Calculated properties

crystal & space group & system & method & theoretical bandgap [eV] & lab value \\
\hline
ScY2Al2N5 & R3m, #160 & - & optB88-vdW & 2.31 & - \\
CuPt-ordered In0.5Ga0.5Sb & - & +1% uniaxial deformation along [0001] & PBE+D3(BJ) & 0.00 & unstrained In0.5Ga0.5Sb (alloy, F-43m): band gap = 0.43 eV \\
KTaS3 & R3m, #160 & at 6 GPa & PBEsol & 0.00 & - \\
GaAl3As4 & Amm2 & - & LDA & 1.00 & Ga0.25Al0.75As (alloy, F-43m): band gap = 2.0 eV (300 K, indirect, Schottky barrier photoresponse) \\
Na2H4NiSe2O10 & P-1, #2 & biaxial ε∥ = -1%, (100) plane & r2SCAN0 & 6.08 & - \\
GeSc2Se2Te2 & I-4m2, #119 & - & PBEsol & 0.21 & - \\
stishovite (SiO2) & P42/mnm & - & PBE & 5.04 & optical gap = 8.75 eV (single crystal, 290 K, optical absorption threshold) \\
TiSiC2 & P6_3mc, #186 & - & rVV10 & 1.03 & - \\
anatase TiO2 & - & +1.5% biaxial strain parallel to (001), zero out-of-plane strain & PBEsol & 2.03 & unstrained TiO2 (anatase, I41/amd): band gap = 3.2 eV (bulk value) \\
Hf2ZrC2N & P3m1, #156 & biaxial ε∥ = -1.2%, (0001) plane & PBE & 0.00 & - \\
CuPt-type In0.5Al0.5P & - & +2.25% strain along [11-20], no Poisson relaxation & HSE06@PBE & 1.97 & In0.5Al0.5P (zincblende random alloy, F-43m): smallest direct gap = 2.6 eV (film, low-temperature optical absorption) \\
AuInSbCl & R3m, #160 & at 1.5 GPa & PBEsol & 0.00 & - \\
WTaS4 & P-3m1, #164 & - & vdW-DF-cx & 0.00 & - \\
LaCuNCl & R3m, #160 & at 6 GPa & MS2 & 2.19 & - \\
CsKH2F4 & I422, #97 & biaxial ε∥ = +1.6%, (001) plane & HSE06@PBE & 8.65 & - \\
YInGaN3 & C2/m & at 12 GPa & PBEsol & 0.97 & - \\
6H-SiC & P6_3mc, #186 & input structure: variant 2 in space group P63mc & GW (G0W0 from PBE) & 2.90 & band gap = 3.03 eV (6H, 0 K, indirect) \\
GaAlB2N4 & Cm, #8 & -1.5% uniaxial deformation along [001] & PBE0@PBE & 6.13 & - \\
WN2 & Fd-3m, #227 & +4.5% uniaxial deformation along [001] & WC & 0.58 & - \\
Hg2O & Pn-3m, #224 & - & PBE+U & 0.00 & - \\
NbTaC2 & R-3m & - & optB88-vdW & 0.00 & - \\
HfZr6VN8 & P2/m, #10 & - & PBEsol & 0.00 & - \\
c-BP & - & biaxial ε∥ = +2.4%, (001) plane & GLLB-SC & 1.23 & unstrained BP (adamantine, F-43m): band gap = 2.0 eV (300 K) \\
Cd2Sb2O7 & C2/m, #12 & - & HSE06 & 2.42 & - \\
SnBi2Te4 & - & isolated sheet & LDA & 0.69 & - \\
HfNbC2 & R-3m & - & LDA & 0.00 & - \\
BaCaTi2O6 & P4/mmm, #123 & ordered, space group P4/mmm, 33% unlike pairs & PBE0 & 4.06 & - \\
WReS2Se2 & P-6m2, #187 & biaxial ε∥ = +1.5%, (0001) plane & rev-vdW-DF2 & 0.00 & - \\
K2Sn2Se5 & C2/c, #15 & biaxial ε∥ = +1%, (010) plane & PBE0@PBE & 2.24 & - \\
Mn2GaAlGe2 & P4mm & -0.8% biaxial strain in the (110) plane & LDA & 0.00 & - \\
SrCaZrTiO6 & P4/n & - & PBEsol & 2.69 & - \\
HfO2 & P4_2/nmc, #137 & - & PBE & 4.86 & HfO2 (phase not stated): band gap = 5.8 eV (approximate) \\